| Formula | Symmetry | Case | Functional | Remark | Result | observed |
|---|---|---|---|---|---|---|
| CoNi6Cu5 | Immm | - | PBEsol | - | a-axis lattice constant 3.508 angstrom; lattice constant b 6.963 angstrom; c lattice constant 10.55 angstrom; crystallographic density Dx 9.391 g/cm^3; average distance from each atom to its closest neighbor 2.451 angstrom | - |
| VRuFe₂ | P4/mmm | - | PBEsol | - | a-axis lattice constant 3.575 angstrom; c lattice constant 3.654 angstrom; crystallographic density Dx 9.377 g/cm^3; average distance from each atom to its closest neighbor 2.528 angstrom | - |
| ordered Ge₀.₃₇₅Si₀.₆₂₅C | P3m1 | - | rev-vdW-DF2 | - | a-axis lattice constant 2.911 angstrom; c lattice constant 25.74 angstrom; crystallographic density Dx 3.995 g/cm^3; average distance from each atom to its closest neighbor 1.847 angstrom | - |
| Ag₂CuInS₄ | C2 | - | r2SCAN | - | a-axis lattice constant 8.040 angstrom; lattice constant b 10.86 angstrom; c lattice constant 5.684 angstrom; crystallographic density Dx 4.941 g/cm^3; average distance from each atom to its closest neighbor 2.342 angstrom | - |
| N-Nb2O5 | C2/m | - | PBEsol | - | a-axis lattice constant 28.67 angstrom; lattice constant b 3.798 angstrom; c lattice constant 17.65 angstrom; crystallographic density Dx 4.490 g/cm^3; average distance from each atom to its closest neighbor 1.860 angstrom; lattice angle β of the conventional cell 125.1 ° | Nb2O5 (phase not stated): density = 4.55 g/cm³ |
| VW₃O₈ | Immm | - | r2SCAN | - | a-axis lattice constant 5.652 angstrom; lattice constant b 6.816 angstrom; c lattice constant 6.856 angstrom; crystallographic density Dx 9.185 g/cm^3; average distance from each atom to its closest neighbor 1.960 angstrom; d_min(W–first shell) 1.961 angstrom | - |
| Ca₂AlCrF₁₀ | P-1 | - | HSE06 | - | a-axis lattice constant 5.463 angstrom; lattice constant b 5.493 angstrom; c lattice constant 7.466 angstrom; crystallographic density Dx 3.002 g/cm^3; average distance from each atom to its closest neighbor 1.895 angstrom; d_min(Al–first shell) 1.762 angstrom | - |
| CaYB₂S₆ | R-3 | at 1.5 GPa | r2SCAN | - | a-axis lattice constant 6.137 angstrom; c lattice constant 20.37 angstrom; crystallographic density Dx 2.571 g/cm^3; average distance from each atom to its closest neighbor 1.994 angstrom; d_min(Ca–first shell) 2.801 angstrom; longest Ca–X distance (X = first-shell neighbor) 2.801 angstrom | - |
| Ta2Co6B | Fm-3m | spins ferromagnetic | PBEsol | - | a-axis lattice constant 7.345 angstrom; crystallographic density Dx 12.17 g/cm^3; average distance from each atom to its closest neighbor 2.066 angstrom | - |
| Ba₄Zn₃Al | Pmm2 | - | r2SCAN | - | a-axis lattice constant 4.662 angstrom; lattice constant b 5.421 angstrom; c lattice constant 11.17 angstrom; crystallographic density Dx 4.543 g/cm^3; average distance from each atom to its closest neighbor 2.953 angstrom; d_min(Zn–first shell) 2.485 angstrom | - |
| ZrTi4Ir | C2/m | +2.25% biaxial strain in the (001) plane | r2SCAN | - | a-axis lattice constant 10.03 angstrom; lattice constant b 4.629 angstrom; c lattice constant 5.567 angstrom; crystallographic density Dx 7.407 g/cm^3; average distance from each atom to its closest neighbor 2.670 angstrom; d_min(Zr–first shell) 2.783 angstrom | - |
| Rb₂MgCdF₆ | Fm-3m | - | PBEsol | - | a-axis lattice constant 8.455 angstrom; crystallographic density Dx 4.633 g/cm^3; average distance from each atom to its closest neighbor 2.222 angstrom | - |
| orthorhombic palladium monosilicide | - | at 1.5 GPa | r2SCAN | - | a-axis lattice constant 5.559 angstrom; lattice constant b 3.451 angstrom; c lattice constant 6.115 angstrom; crystallographic density Dx 7.617 g/cm^3; average distance from each atom to its closest neighbor 2.433 angstrom; d_min(Pd–first shell) 2.433 angstrom | PdSi (Pnma): a = 5.65, b = 3.4, c = 6.15 Å (powder, X-ray diffraction, on the paper's own axes); PdSi (Pnma) at ambient pressure: density = 7.69 g/cm³ |
| Fe₁₀CoPd | C2/m | - | r2SCAN | - | a-axis lattice constant 8.242 angstrom; lattice constant b 5.749 angstrom; c lattice constant 6.449 angstrom; crystallographic density Dx 8.304 g/cm^3; average distance from each atom to its closest neighbor 2.465 angstrom; lattice angle β of the conventional cell 108.7 ° | - |
| Mg₃HgZn₄Se₈ | P3m1 | under biaxial strain of -1% in the (0001) plane | HSE06 | - | a-axis lattice constant 4.094 angstrom; c lattice constant 27.30 angstrom; crystallographic density Dx 4.890 g/cm^3; average distance from each atom to its closest neighbor 2.498 angstrom; d_min(Zn–first shell) 2.466 angstrom; longest Zn–X distance (X = first-shell neighbor) 2.498 angstrom | - |
| Sr₃Hg₂P₄ | C2/m | under biaxial strain of +1% in the (010) plane | r2SCAN | - | a-axis lattice constant 16.34 angstrom; lattice constant b 4.365 angstrom; c lattice constant 6.885 angstrom; crystallographic density Dx 5.762 g/cm^3; average distance from each atom to its closest neighbor 2.706 angstrom; d_min(P–first shell) 2.234 angstrom | - |
| Fe5CoPd2Ni2 | P4/mmm | - | PBEsol | - | a-axis lattice constant 2.596 angstrom; c lattice constant 17.48 angstrom; crystallographic density Dx 9.417 g/cm^3; average distance from each atom to its closest neighbor 2.502 angstrom; d_min(Fe–first shell) 2.436 angstrom; longest Fe–X distance (X = first-shell neighbor) 2.647 angstrom | - |
| ordered Zr₀.₂₅Ti₀.₇₅Se₃ | Cm | uniaxial strain ε = +0.5% along [100] | HSE06+D3 | - | a-axis lattice constant 10.66 angstrom; lattice constant b 7.173 angstrom; c lattice constant 10.22 angstrom; crystallographic density Dx 5.490 g/cm^3; average distance from each atom to its closest neighbor 2.455 angstrom; d_min(Zr–first shell) 2.675 angstrom | - |
| BaCu₂P₂ | P4/nmm | - | r2SCAN | - | a-axis lattice constant 4.299 angstrom; c lattice constant 9.886 angstrom; crystallographic density Dx 5.932 g/cm^3; average distance from each atom to its closest neighbor 2.604 angstrom; d_min(Cu–first shell) 2.401 angstrom; longest Cu–X distance (X = first-shell neighbor) 2.640 angstrom | - |
| Ti2Al5 | R-3m | - | r2SCAN | - | a-axis lattice constant 2.884 angstrom; c lattice constant 47.95 angstrom; crystallographic density Dx 3.326 g/cm^3; average distance from each atom to its closest neighbor 2.816 angstrom | - |
| BiAsSe₃ | P2₁/m | - | r2SCAN | - | a-axis lattice constant 6.563 angstrom; lattice constant b 3.952 angstrom; c lattice constant 10.80 angstrom; crystallographic density Dx 6.220 g/cm^3; average distance from each atom to its closest neighbor 2.641 angstrom; lattice angle β of the conventional cell 97.11 ° | - |
| indium fluoride | R-3c | - | PBEsol | doubtful | a-axis lattice constant 5.406 angstrom; c lattice constant 14.44 angstrom | a = 5.419, c = 14.43 Å (VF3 type) |
| Ba2Ga7Sn | P-4m2 | - | r2SCAN | - | a-axis lattice constant 4.679 angstrom; c lattice constant 10.77 angstrom; crystallographic density Dx 6.207 g/cm^3; average distance from each atom to its closest neighbor 2.825 angstrom | - |
| Li₂SnGeS₄ | Cm | under biaxial strain of -1.5% in the (100) plane | HSE06 | - | a-axis lattice constant 8.343 angstrom; lattice constant b 9.033 angstrom; c lattice constant 5.854 angstrom; crystallographic density Dx 3.266 g/cm^3; average distance from each atom to its closest neighbor 2.321 angstrom; d_min(Li–first shell) 2.441 angstrom | - |
| CsRbPdSi₂ | P3m1 | - | PBEsol | - | a-axis lattice constant 5.994 angstrom; c lattice constant 6.674 angstrom; crystallographic density Dx 3.046 g/cm^3; average distance from each atom to its closest neighbor 2.717 angstrom | - |
| Co₃Cu₃Al₂ | Amm2 | under biaxial strain of +1.5% in the (001) plane | PBEsol | - | a-axis lattice constant 4.155 angstrom; lattice constant b 5.113 angstrom; c lattice constant 8.665 angstrom; crystallographic density Dx 7.602 g/cm^3; average distance from each atom to its closest neighbor 2.486 angstrom; d_min(Al–first shell) 2.490 angstrom | - |
| ZnInAsTe | R3m | - | r2SCAN | - | a-axis lattice constant 4.322 angstrom; c lattice constant 21.22 angstrom; crystallographic density Dx 5.555 g/cm^3; average distance from each atom to its closest neighbor 2.541 angstrom | - |
| C₅FeO₅ | C2/c | at 0.5 GPa | HSE06+D3 | - | a-axis lattice constant 11.54 angstrom; lattice constant b 6.655 angstrom; c lattice constant 9.132 angstrom; crystallographic density Dx 1.955 g/cm^3; average distance from each atom to its closest neighbor 1.202 angstrom; d_min(Fe–first shell) 1.780 angstrom | C5FeO5 (C2/c): a = 11.71, b = 6.8, c = 9.28 Å (X-ray diffraction, on the paper's own axes) |
| C10H10Br4 | P21/c | at 6 GPa | r²SCAN+D3(BJ) | - | a-axis lattice constant 6.235 angstrom; lattice constant b 9.472 angstrom; c lattice constant 8.356 angstrom; crystallographic density Dx 3.107 g/cm^3; average distance from each atom to its closest neighbor 1.280 angstrom; d_min(Br–first shell) 1.968 angstrom | C10H10Br4 (P21/c): a = 6.97, b = 9.88, c = 9.235 Å (single crystal, 298 K, single-crystal X-ray diffraction, on the paper's own axes) |
| C₄H₁₀O | P1 | at 3 GPa | rVV10 | - | a-axis lattice constant 4.807 angstrom; lattice constant b 5.083 angstrom; c lattice constant 8.235 angstrom; crystallographic density Dx 1.279 g/cm^3; average distance from each atom to its closest neighbor 1.085 angstrom; d_min(C–first shell) 1.094 angstrom | C4H10O (P1): a = 5.101, b = 5.531, c = 9.032 Å (110 K, powder X-ray diffraction, on the paper's own axes) |
| hafnium silicate | F-43m | - | r2SCAN | - | a-axis lattice constant 8.197 angstrom; crystallographic density Dx 3.263 g/cm^3; average distance from each atom to its closest neighbor 1.671 angstrom; d_min(Hf–first shell) 1.931 angstrom; longest Hf–X distance (X = first-shell neighbor) 1.931 angstrom | HfSiO4 (phase not stated): density = 6.97 g/cm³ |
| orthorhombic strontium molybdate(IV) | - | under biaxial strain of +1.6% in the (001) plane | r2SCAN | - | a-axis lattice constant 5.705 angstrom; lattice constant b 8.067 angstrom; c lattice constant 5.535 angstrom; crystallographic density Dx 6.038 g/cm^3; average distance from each atom to its closest neighbor 2.149 angstrom; d_min(Sr–first shell) 2.768 angstrom | unstrained SrMoO3 (cubic perovskite, Pm-3m): density = 6.127 g/cm³ (theoretical density) |